We ran MACE-MPA-0 (machine-learned potential) on orthorhombic Ta4RhCu [Cmmm] (remark: without LO-TO splitting) and found that its top zone-centre optical mode is 132 cm⁻¹.
We ran GW (G0W0 from HSE06) on InGa4N5 [I-4m2] and found that its calculated direct gap Eg,dir is 2.412 eV. Measurements on InGa4N5 (alloy, P63mc) find a band gap of 2.66 eV (film, 45 nm, band-edge photoluminescence peak).
When trigonal ScInAlN3 [P3m1] is calculated with r2SCAN+rVV10, the effective mass of electrons is 0.57 m_e.
We ran hybrid DFT (HSE06) on trigonal PbGe4C [P3m1] (at the lattice parameters of SnGe4C) (remark: without LO-TO splitting) and found that its top zone-centre optical mode is 630 cm⁻¹.
We ran DFT (PBEsol) on In4SnO8 [C2/m] (remark: doubtful) and found that its static k value is 11.3.
We ran DFT-LDA on stannite-type copper cobalt tin selenide and found that its maximum local spin moment is 1.595 μ_B.
We ran hybrid DFT (HSE06) on Sc2TiPd3 [Cmmm] and found that its ΔEf is -0.88 eV/atom.
When trigonal lithium hexafluorostannate [P-31m] is calculated with DFT-LDA (remark: doubtful: it includes the strain energy of another functional's geometry), the ΔEf is -2.99 eV/atom.
When CaB2C2 [I4/mcm] is calculated with DFT-LDA, the V/N is 10.0 Å3/atom.
We ran r2SCAN+rVV10 on trigonal HfZrNbTe6 [P3m1] (ε_biax = +0.8% in the (0001) plane) and found that its perpendicular strain ε⊥ along the (0001) normal is -0.502 %.
We ran B3PW91 on tetragonal LaBiO2Se [I4mm] (at the lattice parameters of LaBiO2Te) and found that its calculated direct gap Eg,dir is 2.147 eV.
When monoclinic Mg2Pb4TeSSe4 [C2/m] is calculated with WC, the calculated band-gap energy is 0.35 eV.
When rhombohedral SrMgS2O8 [R-3] (ε_biax = +1.5% in the (0001) plane) is calculated with MACE-MPA-0 (machine-learned potential), the V/N is 12.5 Å3/atom.
When rhombohedral GaAlB2N4 [R3m] (+2% (0001) biaxial strain, out-of-plane dimension fixed) is calculated with mBEEF, the energy relative to the unstrained structure is 11.46 meV per atom and the avg. in-plane stress (+ = tension) is 12.02 GPa.
We ran r2SCAN+D3(BJ)-ATM on orthorhombic WRuCu2 [Ama2] and found that its V/N is 13.1 Å3/atom.
When half-Heusler HfPtGe (ε_biax = +2.4% in the (111) plane) is calculated with mTASK, the calculated band-gap energy is 1.25 eV.
We ran DFT (PBEsol) on cubic Pb4GeSn3 [P-43m] and found that its Poisson's ratio (Voigt–Reuss–Hill average) is 0.335, its longitudinal wave velocity of the polycrystalline aggregate is 2.736 km s⁻¹, its transverse wave speed cT in a polycrystalline solid is 1.362 km s⁻¹ and its ΘD (elastic) is 137.3 K.
We ran SevenNet-0 (machine-learned potential) on cubic Ba2RuInO6 [Fm-3m] (+1.5% (111) biaxial strain, out-of-plane dimension fixed) (remark: not the ground state; without LO-TO splitting) and found that its top zone-centre optical mode is 667 cm⁻¹.
When tetragonal Pt8NiPd [P4/m] (ε_biax = +0.8% in the (001) plane) is calculated with DFT (r2SCAN), the avg. in-plane stress (+ = tension) is 1.797 GPa.
When rhombohedral CaZnAsCl [R-3m] is calculated with r2SCAN+D3(BJ), the unit-cell parameter a is 4.117 Å, the cell parameter along the c axis is 37.48 Å, the D_calc is 3.910 g cm⁻³ and the ⟨dNN⟩ is 2.618 Å.
When BaTiN2 [I-42d] (at 10 GPa) is calculated with DFT (PBEsol), the calculated band-gap energy is 1.79 eV.
We ran rVV10 on TlCdFBr2 [P21/m] and found that its V/N is 27.2 Å3/atom.
When tetragonal Rh2NiAl3 [P4/mmm] is calculated with mBEEF, the mean density of states in a window of roughly ±0.2 eV centred on EF is 0.384 states/eV per atom.
When hexagonal-diamond germanium (ε_biax = +1.2% in the (11-20) plane) is calculated with GFN1-xTB (tight binding), the V/N is 24.7 Å3/atom. When unstrained Ge (Fd-3m) is measured, the volume is 22.64 Å³/atom (298 K, diffraction).